Calculated properties

1. Zn2Ge3Ta2O13 in P-1, No. 2: r2SCAN volume 10.4 Å³ per atom
2. GdV3O6 in C2/m: r2SCAN volume 12.0 Å³ per atom
3. intermetallic V2WRe4Al in I4/mmm, No. 139: r2SCAN volume 14.3 Å³ per atom
4. BaMg6Al6Ti2O20 in R-3, No. 148: r2SCANh volume 9.8 Å³ per atom
5. NaBaHfSbO6 in P42/mmc: HSE06 volume 13.3 Å³ per atom
6. ZnAlSbTe in I212121: r2SCAN+rVV10 volume 28.7 Å³ per atom
7. molybdenum indium tin phosphide (MoIn26SnP26) in F-43m, No. 216: r2SCAN+rVV10 volume 25.8 Å³ per atom
8. intermetallic W4Co2InSn in Cmcm, No. 63: r2SCAN volume 16.7 Å³ per atom
9. ordered NiSe0.5S0.5 in R3m, No. 160: r2SCAN volume 15.0 Å³ per atom
10. intermetallic TaFeRu2 in Fm-3m, No. 225: r2SCAN volume 14.5 Å³ per atom
11. AlSi3C3NF in P-3m1: r2SCAN+rVV10 volume 10.7 Å³ per atom
12. barium technetium bismuth oxide (Ba39TcBi16O16) in I4/mmm, No. 139: r2SCANh volume 34.4 Å³ per atom
13. TiTa35InSi17C18 in P3m1, No. 156: r2SCAN volume 13.8 Å³ per atom
14. tantalum tungsten carbide (TaW4C5) in P63/mmc, No. 194: r2SCAN volume 10.5 Å³ per atom
15. magnesium beryllium boride (Mg3BeB16) in Pm, No. 6: r2SCAN+rVV10 volume 8.9 Å³ per atom
16. L12 ZrRh3: r2SCAN volume 15.2 Å³ per atom [experiment: volume 14.68 Å³/atom (diffraction)]
17. LiTeO3 in R3, No. 146: r2SCAN+rVV10 volume 11.2 Å³ per atom
18. samarium platinum germanide (SmPt3Ge) in P4/nmm, No. 129: r2SCAN volume 18.6 Å³ per atom
19. InSiAsO6 in P312, No. 149: HSE06 volume 9.9 Å³ per atom
20. InAs2O6 in Cc, No. 9: HSE06 volume 14.2 Å³ per atom
21. Mo5ReSbTe7 in P1: r2SCAN volume 26.1 Å³ per atom
22. thorium tantalum molybdenum oxide (ThTaMoO6) in Pna21, No. 33: r2SCAN+U+rVV10 volume 13.0 Å³ per atom
23. sodium indium telluride (NaInTe2) in I4/mcm, No. 140: r2SCAN+rVV10 volume 30.8 Å³ per atom [experiment: volume 31.53 Å³/atom (diffraction)]
24. intermetallic Th2Cu3Ag in P6/mmm, No. 191: r2SCAN volume 20.2 Å³ per atom
25. yttrium iridium oxide (Y6IrO12) in R-3, No. 148: r2SCAN volume 13.5 Å³ per atom
26. intermetallic TaW2Mo2 in I4/mmm, No. 139: r2SCAN volume 16.1 Å³ per atom
27. 1T'-WTe2 in P21/m, No. 11: r2SCAN+rVV10 volume 26.5 Å³ per atom
28. SiS in Pnma, No. 62, spin-paired calculation: r2SCAN+rVV10 volume 19.3 Å³ per atom
29. silver molybdenum oxide (AgMo2O7) in P-1, No. 2: r2SCAN+U volume 15.4 Å³ per atom
30. intermetallic K2Ca7 in P-3m1, No. 164: r2SCAN+rVV10 volume 47.1 Å³ per atom
31. RbCdCl3 in Pnma: r2SCAN+rVV10 volume 27.2 Å³ per atom [experiment: volume 26.90 Å³/atom (diffraction)]
32. Li31MnO8SeCl15 in Pm, No. 6: r2SCAN volume 13.5 Å³ per atom